First-principles data

Crystal, Space group, Case, experiment, Functional, Remark, Result
Ti6GaAs2, "P-62m, hexagonal", -, -, DFT-PBEsol, doubtful, 300 K lattice-scattering resistivity in the basal plane 71.22 μΩ·cm; phonon resistivity ρ_ph parallel to c at T = 300 K 18.34 μΩ·cm; electron-phonon coupling strength λ 0.146; 300 K electron mean free path 8.411 nm
RhPd, R-3m, -, -, DFT-PBEsol, -, 300 K lattice-scattering resistivity in the basal plane 8.952 μΩ·cm; phonon resistivity ρ_ph parallel to c at T = 300 K 7.418 μΩ·cm; electron-phonon coupling strength λ 0.388; 300 K electron mean free path 5.479 nm
Sc3Sb2Se, "P-3m1, trigonal", lattice fixed to that of Y3Sb2Se, -, DFT-r2SCAN, -, 300 K lattice-scattering resistivity in the basal plane 53.96 μΩ·cm; phonon resistivity ρ_ph parallel to c at T = 300 K 55.68 μΩ·cm; electron-phonon coupling strength λ 0.385; 300 K electron mean free path 4.477 nm
PtCoO2, "R-3m, rhombohedral", -, "resistivity = 1.8 μΩ cm (delafossite 3R, single crystal, in the basal plane, 295 K, electrical transport)", DFT-PBEsol, -, 300 K lattice-scattering resistivity in the basal plane 2.561 μΩ·cm; phonon resistivity ρ_ph parallel to c at T = 300 K 1407 μΩ·cm; electron-phonon coupling strength λ 0.075; 300 K electron mean free path 56.14 nm
PtNiAl2, "I-4m2, tetragonal", -, -, DFT-r2SCAN, -, 300 K lattice-scattering resistivity in the basal plane 8.923 μΩ·cm; phonon resistivity ρ_ph parallel to c at T = 300 K 16.78 μΩ·cm; electron-phonon coupling strength λ 0.312; 300 K electron mean free path 15.74 nm
SrPdRuGe2, "I-4m2, tetragonal", lattice fixed to that of SrNiRuGe2, -, DFT-PBEsol, -, 300 K lattice-scattering resistivity in the basal plane 22.09 μΩ·cm; phonon resistivity ρ_ph parallel to c at T = 300 K 11.61 μΩ·cm; electron-phonon coupling strength λ 0.218; 300 K electron mean free path 12.40 nm
La2Rh3Zn, "R-3m, rhombohedral", -, -, DFT-r2SCAN, -, 300 K lattice-scattering resistivity in the basal plane 37.76 μΩ·cm; phonon resistivity ρ_ph parallel to c at T = 300 K 28.35 μΩ·cm; electron-phonon coupling strength λ 0.451; 300 K electron mean free path 5.227 nm
ZrNi2B2, "I4/mmm, tetragonal", -, -, DFT-r2SCAN, -, 300 K lattice-scattering resistivity in the basal plane 21.66 μΩ·cm; phonon resistivity ρ_ph parallel to c at T = 300 K 8.863 μΩ·cm; electron-phonon coupling strength λ 0.335; 300 K electron mean free path 8.086 nm
Ti2AgAl8, "P4/mmm, tetragonal", -, -, DFT-r2SCAN, -, 300 K lattice-scattering resistivity in the basal plane 25.19 μΩ·cm; phonon resistivity ρ_ph parallel to c at T = 300 K 27.59 μΩ·cm; electron-phonon coupling strength λ 0.292; 300 K electron mean free path 8.914 nm
epsilon-tungsten semicarbide, -, -, W2C (hexagonal): resistivity = 81 μΩ cm; W2C (phase not stated): resistivity = 80 μΩ cm (approximate), DFT-PBEsol, -, 300 K lattice-scattering resistivity in the basal plane 39.18 μΩ·cm; phonon resistivity ρ_ph parallel to c at T = 300 K 38.02 μΩ·cm; electron-phonon coupling strength λ 0.929; 300 K electron mean free path 2.705 nm
WMo2, "P4/nmm, tetragonal", -, -, DFT-PBEsol, -, 300 K lattice-scattering resistivity in the basal plane 5.773 μΩ·cm; phonon resistivity ρ_ph parallel to c at T = 300 K 6.214 μΩ·cm; electron-phonon coupling strength λ 0.377; 300 K electron mean free path 12.91 nm
MgPd5Se, P4/mmm, on the lattice of MgPd5Te, -, DFT-r2SCAN, -, 300 K lattice-scattering resistivity in the basal plane 40.35 μΩ·cm; phonon resistivity ρ_ph parallel to c at T = 300 K 24.11 μΩ·cm; electron-phonon coupling strength λ 0.304; 300 K electron mean free path 8.728 nm
InBSb2, "P-4m2, tetragonal", "ε_[001] = +0.8%, uniaxial", -, DFT-PBEsol, doubtful, 300 K lattice-scattering resistivity in the basal plane 79.55 μΩ·cm; phonon resistivity ρ_ph parallel to c at T = 300 K 86.24 μΩ·cm; electron-phonon coupling strength λ 0.179; 300 K electron mean free path 11.67 nm
WVC2, "P31m, trigonal", lattice fixed to that of WTiC2, -, DFT-r2SCAN, -, 300 K lattice-scattering resistivity in the basal plane 55.30 μΩ·cm; phonon resistivity ρ_ph parallel to c at T = 300 K 110.9 μΩ·cm; electron-phonon coupling strength λ 0.725; 300 K electron mean free path 2.667 nm
Ti6GaC, R-3, -, -, DFT-PBEsol, doubtful, 300 K lattice-scattering resistivity in the basal plane 147.3 μΩ·cm; phonon resistivity ρ_ph parallel to c at T = 300 K 99.51 μΩ·cm; electron-phonon coupling strength λ 0.554; 300 K electron mean free path 1.569 nm
Hf2ZrCu, "P4/mmm, tetragonal", -, -, DFT-r2SCAN, -, 300 K lattice-scattering resistivity in the basal plane 38.50 μΩ·cm; phonon resistivity ρ_ph parallel to c at T = 300 K 95.93 μΩ·cm; electron-phonon coupling strength λ 0.370; 300 K electron mean free path 4.265 nm
PdAu3, "I4/mmm, tetragonal", -, -, DFT-r2SCAN, -, 300 K lattice-scattering resistivity in the basal plane 2.614 μΩ·cm; phonon resistivity ρ_ph parallel to c at T = 300 K 2.360 μΩ·cm; electron-phonon coupling strength λ 0.128; 300 K electron mean free path 44.11 nm
ordered NiGa0.5Al0.5, "P4/mmm, tetragonal", -, -, DFT-r2SCAN, -, 300 K lattice-scattering resistivity in the basal plane 7.162 μΩ·cm; phonon resistivity ρ_ph parallel to c at T = 300 K 8.431 μΩ·cm; electron-phonon coupling strength λ 0.352; 300 K electron mean free path 13.57 nm
Sc2SeP, "R3m, rhombohedral", -, -, DFT-r2SCAN, -, 300 K lattice-scattering resistivity in the basal plane 24.78 μΩ·cm; phonon resistivity ρ_ph parallel to c at T = 300 K 213.8 μΩ·cm; electron-phonon coupling strength λ 0.296; 300 K electron mean free path 5.486 nm
Ti3C2, R-3c, -, -, DFT-r2SCAN, -, 300 K lattice-scattering resistivity in the basal plane 56.00 μΩ·cm; phonon resistivity ρ_ph parallel to c at T = 300 K 85.31 μΩ·cm; electron-phonon coupling strength λ 0.512; 300 K electron mean free path 2.862 nm
TaWVC3, "R3, rhombohedral", -, -, DFT-r2SCAN, doubtful, 300 K lattice-scattering resistivity in the basal plane 57.29 μΩ·cm; phonon resistivity ρ_ph parallel to c at T = 300 K 83.29 μΩ·cm; electron-phonon coupling strength λ 1.228; 300 K electron mean free path 1.427 nm
Ti2W2CN, "I-4m2, tetragonal", -, -, DFT-PBEsol, doubtful, 300 K lattice-scattering resistivity in the basal plane 101.7 μΩ·cm; phonon resistivity ρ_ph parallel to c at T = 300 K 183.9 μΩ·cm; electron-phonon coupling strength λ 1.011; 300 K electron mean free path 1.425 nm
Nb3Mo3Al2, R32, -, -, DFT-r2SCAN, doubtful, 300 K lattice-scattering resistivity in the basal plane 119.3 μΩ·cm; phonon resistivity ρ_ph parallel to c at T = 300 K 120.6 μΩ·cm; electron-phonon coupling strength λ 0.941; 300 K electron mean free path 1.358 nm
MgHfZn4, "P6/mmm, hexagonal", -, -, DFT-r2SCAN, -, 300 K lattice-scattering resistivity in the basal plane 11.38 μΩ·cm; phonon resistivity ρ_ph parallel to c at T = 300 K 10.44 μΩ·cm; electron-phonon coupling strength λ 0.277; 300 K electron mean free path 12.67 nm
YIn3, "I4/mmm, tetragonal", -, "YIn3 (Pm-3m): resistivity = 8 μΩ cm (single crystal, 295 K, four-wire resistance)", DFT-PBEsol, -, 300 K lattice-scattering resistivity in the basal plane 20.54 μΩ·cm; phonon resistivity ρ_ph parallel to c at T = 300 K 18.12 μΩ·cm; electron-phonon coupling strength λ 0.539; 300 K electron mean free path 6.176 nm
YTiRu2, P4/mmm, -, -, DFT-r2SCAN, -, 300 K lattice-scattering resistivity in the basal plane 5.476 μΩ·cm; phonon resistivity ρ_ph parallel to c at T = 300 K 6.028 μΩ·cm; electron-phonon coupling strength λ 0.165; 300 K electron mean free path 21.14 nm
Ca2PdAgP2, P-6m2, on the lattice of Ca2PdCuP2, -, DFT-PBEsol, -, 300 K lattice-scattering resistivity in the basal plane 9.331 μΩ·cm; electron-phonon coupling strength λ 0.230; 300 K electron mean free path 20.27 nm
ordered Ta1.5Nb0.5Mo, "P4/mmm, tetragonal", -, -, DFT-r2SCAN, -, 300 K lattice-scattering resistivity in the basal plane 11.72 μΩ·cm; phonon resistivity ρ_ph parallel to c at T = 300 K 21.00 μΩ·cm; electron-phonon coupling strength λ 0.641; 300 K electron mean free path 5.734 nm
ordered Hf1.5Zr0.5VN3, "P-6m2, hexagonal", lattice fixed to that of Hf3ZrNb2N6, -, DFT-r2SCAN, doubtful, 300 K lattice-scattering resistivity in the basal plane 184.7 μΩ·cm; phonon resistivity ρ_ph parallel to c at T = 300 K 187.2 μΩ·cm; electron-phonon coupling strength λ 1.187; 300 K electron mean free path 1.013 nm
ZrTiBSe, "R3m, rhombohedral", -, -, DFT-r2SCAN, -, 300 K lattice-scattering resistivity in the basal plane 30.82 μΩ·cm; phonon resistivity ρ_ph parallel to c at T = 300 K 116.0 μΩ·cm; electron-phonon coupling strength λ 0.417; 300 K electron mean free path 4.166 nm
Nb4V2CN5, P3m1, -, -, DFT-r2SCAN, -, 300 K lattice-scattering resistivity in the basal plane 23.18 μΩ·cm; phonon resistivity ρ_ph parallel to c at T = 300 K 62.45 μΩ·cm; electron-phonon coupling strength λ 0.285; 300 K electron mean free path 7.577 nm
tricopper antimonide (Cu3Sb), "I4/mmm, tetragonal", -, -, DFT-PBEsol, -, 300 K lattice-scattering resistivity in the basal plane 9.512 μΩ·cm; phonon resistivity ρ_ph parallel to c at T = 300 K 10.01 μΩ·cm; electron-phonon coupling strength λ 0.485; 300 K electron mean free path 8.903 nm